First-principles data

DFT-PBEsol predicts that CrB-type NiZr has an a-axis lattice constant of 3.266 Å, a unit-cell edge length b of 9.869 Å, a c of 4.011 Å, a D_calc of 7.703 g/cm^3, an average nearest-neighbor distance ⟨dNN⟩ of 2.616 Å and a min. Ni–1NN distance of 2.586 Å. Measurements on it find a = 3.262, b = 9.972, c = 4.103 Å (orthorhombic Cmcm, 300 K, powder XRD, on the paper's own axes).
DFT-PBE gives AlNiIrRu (space group R3m) an a-axis lattice constant of 4.266 Å, a c of 20.70 Å, a D_calc of 11.57 g/cm^3 and an average nearest-neighbor distance ⟨dNN⟩ of 2.464 Å.
DFT-PBE predicts that TaCd₃ (space group I4/mmm) (at 8 GPa) has an a-axis lattice constant of 4.186 Å, a c of 8.583 Å, a D_calc of 11.44 g/cm^3 and an average nearest-neighbor distance ⟨dNN⟩ of 2.960 Å.
DFT-PBEsol predicts that cubic bismuth dioxide has an a-axis lattice constant of 5.439 Å, a D_calc of 9.948 g/cm^3 and an average nearest-neighbor distance ⟨dNN⟩ of 2.355 Å.
PBE+U predicts that BaSr2MnO5 (space group I4/mcm) has an a-axis lattice constant of 7.015 Å and a c of 11.64 Å.
DFT-PBEsol predicts that ordered Hf₀.₇₅Ti₀.₂₅N (space group Pm-3m) has an a-axis lattice constant of 4.436 Å, a D_calc of 12.16 g/cm^3, an average nearest-neighbor distance ⟨dNN⟩ of 2.218 Å, a min. Hf–1NN distance of 2.218 Å and a d_max from Hf to its first coordination shell of 2.218 Å.
DFT-PBEsol predicts that LiWO3 (space group Pm-3m) has an a-axis lattice constant of 3.866 Å, a D_calc of 6.861 g/cm^3 and an average nearest-neighbor distance ⟨dNN⟩ of 2.093 Å.
DFT-PBEsol gives Ni₂Pt₃Fe₅ (space group P4/mmm) (at 5 GPa) an a-axis lattice constant of 2.608 Å, a c of 17.87 Å, a D_calc of 13.41 g/cm^3, an average nearest-neighbor distance ⟨dNN⟩ of 2.523 Å, a min. Fe–1NN distance of 2.466 Å and a d_max from Fe to its first coordination shell of 2.639 Å.
r²SCAN+D3(BJ) predicts that montroydite (mercuric oxide) has an a-axis lattice constant of 6.686 Å, a unit-cell edge length b of 5.492 Å, a c of 3.534 Å, a D_calc of 11.09 g/cm^3, an average nearest-neighbor distance ⟨dNN⟩ of 2.057 Å and a shortest interatomic distance involving Hg of 2.057 Å. In experiments on it, a = 6.613, b = 5.521, c = 3.522 Å (diffraction, on the paper's own axes) and the density is 11.14 g/cm³ (298 K).
DFT-PBEsol predicts that HfIrGe2Si2 (space group C2) (at 5 GPa) has an a-axis lattice constant of 4.761 Å, a unit-cell edge length b of 8.074 Å, a c of 5.199 Å, a D_calc of 10.66 g/cm^3, an average nearest-neighbor distance ⟨dNN⟩ of 2.668 Å and a mean distance d_avg of the 10 nearest atoms from the Ir site of 2.710 Å.
DFT-PBEsol predicts that ordered AlP₀.₂₅As₀.₇₅ (space group R3m) (+3% biaxial strain in the (0001) plane) has an a-axis lattice constant of 4.097 Å, a c of 38.39 Å, a D_calc of 3.246 g/cm^3, an average nearest-neighbor distance ⟨dNN⟩ of 2.440 Å, a min. Al–1NN distance of 2.374 Å and a d_max from Al to its first coordination shell of 2.493 Å.
DFT-PBEsol predicts that Ni₂CoFe (space group Pmmm) has an a-axis lattice constant of 2.440 Å, a unit-cell edge length b of 3.550 Å, a c of 4.889 Å, a D_calc of 9.103 g/cm^3, an average nearest-neighbor distance ⟨dNN⟩ of 2.423 Å and a min. Ni–1NN distance of 2.405 Å.
DFT-r2SCAN predicts that Sr2ZrRuO6 (space group I4/m) (-4.5% biaxial strain in the (001) plane) has an a-axis lattice constant of 5.412 Å, a c of 8.386 Å, a D_calc of 6.268 g/cm^3, an average nearest-neighbor distance ⟨dNN⟩ of 2.085 Å, a min. Zr–1NN distance of 2.011 Å and a d_max from Zr to its first coordination shell of 2.140 Å.
DFT-PBE gives AgY₆Mg (space group P-6m2) an a-axis lattice constant of 6.975 Å, a c of 5.492 Å, a D_calc of 4.776 g/cm^3 and an average nearest-neighbor distance ⟨dNN⟩ of 3.373 Å.
PBE+U gives Li3FeF6 (space group R-3) an a-axis lattice constant of 8.598 Å and a c of 10.23 Å.
PBE+D3(BJ) predicts that BiSb3SeTe5 (space group Cm) (+2.4% biaxial strain in the (010) plane) has an a-axis lattice constant of 20.42 Å, a unit-cell edge length b of 4.202 Å, a c of 7.561 Å, a D_calc of 6.661 g/cm^3, an average nearest-neighbor distance ⟨dNN⟩ of 2.987 Å and a min. Sb–1NN distance of 2.832 Å.
DFT-PBEsol gives ordered Ba₀.₅Sr₀.₅ZrO₃ (space group P4/mmm) an a-axis lattice constant of 4.152 Å, a c of 8.302 Å, a D_calc of 5.841 g/cm^3 and an average nearest-neighbor distance ⟨dNN⟩ of 2.239 Å.
r²SCAN+D3(BJ) predicts that In3GaTe2Se2 (space group P3m1) (+0.8% biaxial strain in the (0001) plane) has an a-axis lattice constant of 4.137 Å, a c of 17.14 Å, a D_calc of 5.409 g/cm^3, an average nearest-neighbor distance ⟨dNN⟩ of 2.691 Å, a min. Te–1NN distance of 2.801 Å and a d_max from Te to its first coordination shell of 2.804 Å.
DFT-PBE predicts that ordered CdS₀.₂₅Se₀.₂₅Te₀.₅ (space group Pm) (-0.5% uniaxial strain along [010]) has an a-axis lattice constant of 7.326 Å, a unit-cell edge length b of 4.447 Å, a c of 7.759 Å, a D_calc of 5.359 g/cm^3, an average nearest-neighbor distance ⟨dNN⟩ of 2.667 Å and a min. Te–1NN distance of 2.796 Å.
DFT-PBE predicts that Ga4AlP5 (space group Imm2) (-1.5% biaxial strain in the (010) plane) has an a-axis lattice constant of 3.836 Å, a unit-cell edge length b of 19.63 Å, a c of 5.421 Å, a D_calc of 3.750 g/cm^3, an average nearest-neighbor distance ⟨dNN⟩ of 2.359 Å and a min. Al–1NN distance of 2.355 Å.
DFT-r2SCAN predicts that TaNb₂VO₈ (space group Cmm2) has an a-axis lattice constant of 6.700 Å, a unit-cell edge length b of 6.763 Å, a c of 6.127 Å, a D_calc of 6.528 g/cm^3, an average nearest-neighbor distance ⟨dNN⟩ of 1.997 Å and a min. V–1NN distance of 2.030 Å.
DFT-PBEsol predicts that MnCdPI (space group Cm) (-1% biaxial strain in the (001) plane) has an a-axis lattice constant of 6.559 Å, a unit-cell edge length b of 3.903 Å, a D_calc of 5.772 g/cm^3, an average nearest-neighbor distance ⟨dNN⟩ of 2.494 Å, a min. P–1NN distance of 2.332 Å and a strain perpendicular to the (001) plane of 0.750 %.
PBE+D3(BJ) gives AlBNP (space group P-6m2) an a-axis lattice constant of 3.158 Å, a c of 6.522 Å, a D_calc of 2.440 g/cm^3, an average nearest-neighbor distance ⟨dNN⟩ of 1.823 Å, a min. B–1NN distance of 1.823 Å and a d_max from B to its first coordination shell of 1.823 Å.
rev-vdW-DF2 gives ReMoTe₄ (space group P-6m2) an a-axis lattice constant of 3.587 Å, a c of 13.72 Å, a D_calc of 8.606 g/cm^3, an average nearest-neighbor distance ⟨dNN⟩ of 2.719 Å, a min. Te–1NN distance of 2.696 Å and a d_max from Te to its first coordination shell of 2.742 Å.